First-principles data

## MgTi0.125Ge0.875O3 (R-3), random alloy
r2SCAN meta-GGA results
atomic volume: 10 Å3/atom

## Nb3Te2S2 (P6_3/m), random alloy
r2SCAN+rVV10 results
atomic volume: 23 Å3/atom

## Ti3VC2 (Imma)
r2SCAN meta-GGA results
atomic volume: 13 Å3/atom

## Al0.5Ti0.5B2 (P6/mmm), random alloy
r2SCAN meta-GGA results
atomic volume: 8 Å3/atom

## NbFe0.75Rh0.25P (Pnma), random alloy
r2SCAN meta-GGA results
atomic volume: 13 Å3/atom

## Al0.938Mo0.062P (F-43m), random alloy
r2SCAN meta-GGA results
atomic volume: 21 Å3/atom

## RuSiGe (89.1% Ge) (P2_13), random alloy
r2SCAN meta-GGA results
atomic volume: 14 Å3/atom

## BaMoO3 (P4/mmm)
r2SCAN+U results
atomic volume: 14 Å3/atom

## Y3CuO6 (P-1)
r2SCAN meta-GGA results
atomic volume: 13 Å3/atom

## SrGa2Ge2O8 (P21/c)
r2SCAN meta-GGA results
atomic volume: 15 Å3/atom
measured: volume = 14.67 Å³/atom (diffraction)

## Zr0.5Ta0.5C (Fm-3m), random alloy
r2SCAN meta-GGA results
atomic volume: 12 Å3/atom

## Ti2.5Sc2.5Si3 (P6_3/mcm), random alloy
r2SCAN meta-GGA results
atomic volume: 17 Å3/atom

## MgZn7O8 (P3m1)
r2SCAN meta-GGA results
atomic volume: 12 Å3/atom

## Ce3IBr7 (P3m1)
r2SCAN+rVV10 results
atomic volume: 40 Å3/atom

## Zr4GeN2 (Cmcm)
r2SCAN meta-GGA results
atomic volume: 16 Å3/atom

## BaCrF5 (P2_12_12_1)
r2SCAN+U results
atomic volume: 14 Å3/atom